First-principles data

When NiTi martensite (-1.5% biaxial strain parallel to (010)) is calculated with GGA-PBE, the near-Fermi-level density of states (DOS, window half-width ≈ 0.2 eV) is 0.736 states/eV per atom, the average Fermi velocity is 1.941 10⁵ m/s, the energy relative to the unstrained structure is 3.454 meV per atom and the mean in-plane normal stress in the tension-positive convention is -2.832 GPa.

When NiPt (space group R-3m) is calculated with GGA-PBEsol, the near-Fermi-level density of states (DOS, window half-width ≈ 0.2 eV) is 1.545 states/eV per atom, the average Fermi velocity is 3.222 10⁵ m/s, the spin polarization ratio near the Fermi energy is -68.88 % and the highest spin magnetic moment among all atomic sites is 0.830 Bohr magnetons. In the lab, Ni0.5Pt0.5 (alloy, Fm-3m) shows an ordered moment of 0.28 μB (for Ni, magnetic diffuse neutron scattering).

We ran r²SCAN on CaIn$_2$Si$_2$ (space group P4mm) (+0.5% uniaxial strain parallel to [001]) and found that its near-Fermi-level density of states (DOS, window half-width ≈ 0.2 eV) is 0.142 states/eV per atom.

We ran revPBE on NiCuAl4 (space group Cmmm) (on the lattice of PtCuAl4) and found that its near-Fermi-level density of states (DOS, window half-width ≈ 0.2 eV) is 0.358 states/eV per atom.

When Pt (space group Fm-3m) (-0.5% biaxial strain parallel to (001)) is calculated with GGA-PBE, the near-Fermi-level density of states (DOS, window half-width ≈ 0.2 eV) is 1.882 states/eV per atom, the average Fermi velocity is 4.011 10⁵ m/s, the energy relative to the unstrained structure is 0.414 meV per atom and the mean in-plane normal stress in the tension-positive convention is -0.977 GPa.

When CoNiSi$_4$ (space group R-3m) (at 2.5 gigapascals) is calculated with GGA-PBEsol, the near-Fermi-level density of states (DOS, window half-width ≈ 0.2 eV) is 0.175 states/eV per atom.

We ran LDA on ZrTaC2 (space group R-3m) and found that its near-Fermi-level density of states (DOS, window half-width ≈ 0.2 eV) is 0.286 states/eV per atom and its average Fermi velocity is 7.198 10⁵ m/s.

We ran r²SCAN on VNbSi2 (space group R-3m) and found that its near-Fermi-level density of states (DOS, window half-width ≈ 0.2 eV) is 0.779 states/eV per atom and its average Fermi velocity is 4.080 10⁵ m/s.

We ran LAK on ZrNb2MoN4 (space group Cm) and found that its near-Fermi-level density of states (DOS, window half-width ≈ 0.2 eV) is 0.233 states/eV per atom.

We ran optB88-vdW on HfTaNb$_2$N$_4$ (space group P2/m) and found that its near-Fermi-level density of states (DOS, window half-width ≈ 0.2 eV) is 0.384 states/eV per atom.

When Ir$_2$Co$_3$Ni (space group C2/m) (+2.4% uniaxial strain parallel to [001]) is calculated with GGA-PBEsol, the near-Fermi-level density of states (DOS, window half-width ≈ 0.2 eV) is 1.339 states/eV per atom, the spin polarization ratio near the Fermi energy is -17.93 %, the highest spin magnetic moment among all atomic sites is 1.620 Bohr magnetons, the energy relative to the unstrained structure is 6.472 meV per atom and the stress along the uniaxial loading direction (positive for tension) is 6.940 GPa.

We ran GGA-PBE on CoNiZnSn (space group P4mm) (+2.4% biaxial strain parallel to (001)) and found that its near-Fermi-level density of states (DOS, window half-width ≈ 0.2 eV) is 0.582 states/eV per atom, its spin polarization ratio near the Fermi energy is 7.97 %, its highest spin magnetic moment among all atomic sites is 0.692 Bohr magnetons, its energy relative to the unstrained structure is 8.537 meV per atom and its mean in-plane normal stress in the tension-positive convention is 3.836 GPa.

When NiZnInSb (space group P3m1) is calculated with r²SCAN, the near-Fermi-level density of states (DOS, window half-width ≈ 0.2 eV) is 0.369 states/eV per atom and the average Fermi velocity is 7.976 10⁵ m/s.

We ran GGA-PBEsol on A15 Zr$_3$Au (space group Pm-3n) and found that its near-Fermi-level density of states (DOS, window half-width ≈ 0.2 eV) is 1.083 states/eV per atom.

When Sn$_2$Pb$_7$Si (space group R3m) is calculated with GGA-PBE, the near-Fermi-level density of states (DOS, window half-width ≈ 0.2 eV) is 0.281 states/eV per atom, the G$_H$ is 12.75 GPa, the aggregate Young's modulus Y (VRH) is 33.40 GPa, the elastic stiffness c11 is 48.13 GPa, the elastic stiffness c12 is 20.68 GPa and the elastic stiffness c13 is 18.41 GPa.

When KZn2Ga2 (space group P4/nmm) is calculated with GGA-PBEsol, the near-Fermi-level density of states (DOS, window half-width ≈ 0.2 eV) is 0.453 states/eV per atom.

We ran r²SCAN+rVV10 on Ni$_3$Fe (space group Fm-3m) (remark: doubtful) and found that its near-Fermi-level density of states (DOS, window half-width ≈ 0.2 eV) is 1.060 states/eV per atom and its spin polarization ratio near the Fermi energy is -70.82 %.

We ran LDA+SOC on Cr$_2$VWMn$_4$ (space group R-3m) (+2.25% (0001) biaxial strain, out-of-plane dimension fixed) and found that its near-Fermi-level density of states (DOS, window half-width ≈ 0.2 eV) is 1.472 states/eV per atom.

When alpha-SnO (space group P4/nmm) (-3.6% biaxial strain parallel to (001)) is calculated with GGA-PBEsol, the near-Fermi-level density of states (DOS, window half-width ≈ 0.2 eV) is 0.081 states/eV per atom.

When alpha-Sn (space group Fd-3m) is calculated with LDA, the near-Fermi-level density of states (DOS, window half-width ≈ 0.2 eV) is 0.081 states/eV per atom.

When Cs$_2$CuF$_4$ (space group I4/mmm) is calculated with GGA-PBEsol (remark: doubtful: the cells may be in different spin or electronic states, so their differences needn't come from the stated change), the near-Fermi-level density of states (DOS, window half-width ≈ 0.2 eV) is 0.154 states/eV per atom.

We ran revTPSS on Ru$_3$Cu$_4$Al$_3$ (space group Pm) (at 10 gigapascals) and found that its near-Fermi-level density of states (DOS, window half-width ≈ 0.2 eV) is 0.522 states/eV per atom.

When SnPtTe$_4$ (space group P2/m) (ε = +2.4% along [010], all other strain components zero) is calculated with LAK, the near-Fermi-level density of states (DOS, window half-width ≈ 0.2 eV) is 0.319 states/eV per atom.

When Pt$_2$InP (space group Pmn2$_1$) is calculated with GGA-PBEsol, the near-Fermi-level density of states (DOS, window half-width ≈ 0.2 eV) is 0.311 states/eV per atom.

When CdPdO$_2$ (space group P4/mmm) is calculated with GGA-PBE, the near-Fermi-level density of states (DOS, window half-width ≈ 0.2 eV) is 0.426 states/eV per atom, the average Fermi velocity is 3.489 10⁵ m/s, the G$_H$ is 25.93 GPa, the aggregate Young's modulus Y (VRH) is 72.74 GPa, the elastic stiffness c11 is 266.4 GPa and the elastic stiffness c12 is 174.5 GPa.

When a sheet of TaNb2Se6 is calculated with r²SCAN, the near-Fermi-level density of states (DOS, window half-width ≈ 0.2 eV) is 0.579 states/eV per atom.

We ran PW91 on Mn$_6$InSb (space group P-6m2) (FM) and found that its near-Fermi-level density of states (DOS, window half-width ≈ 0.2 eV) is 0.859 states/eV per atom, its spin polarization ratio near the Fermi energy is -3.01 % and its highest spin magnetic moment among all atomic sites is 1.727 Bohr magnetons.

When TiVMn (space group Imma) is calculated with r²SCAN, the near-Fermi-level density of states (DOS, window half-width ≈ 0.2 eV) is 0.551 states/eV per atom.

When SrRuN$_2$ (space group P4/nmm) (cell parameters taken from SrSnN$_2$) is calculated with GGA-PBEsol, the near-Fermi-level density of states (DOS, window half-width ≈ 0.2 eV) is 0.736 states/eV per atom.

When W (space group Im-3m) is calculated with r²SCAN, the near-Fermi-level density of states (DOS, window half-width ≈ 0.2 eV) is 0.390 states/eV per atom and the average Fermi velocity is 8.678 10⁵ m/s.

When Hf$_2$TiNbN$_4$ (space group Pmmm) (+2% (100) biaxial strain, out-of-plane dimension fixed) is calculated with PW91, the near-Fermi-level density of states (DOS, window half-width ≈ 0.2 eV) is 0.416 states/eV per atom.

When AuNi$_2$ (space group I4/mmm) is calculated with GGA-PBEsol, the near-Fermi-level density of states (DOS, window half-width ≈ 0.2 eV) is 1.289 states/eV per atom, the average Fermi velocity is 2.489 10⁵ m/s, the spin polarization ratio near the Fermi energy is -66.94 % and the highest spin magnetic moment among all atomic sites is 0.481 Bohr magnetons.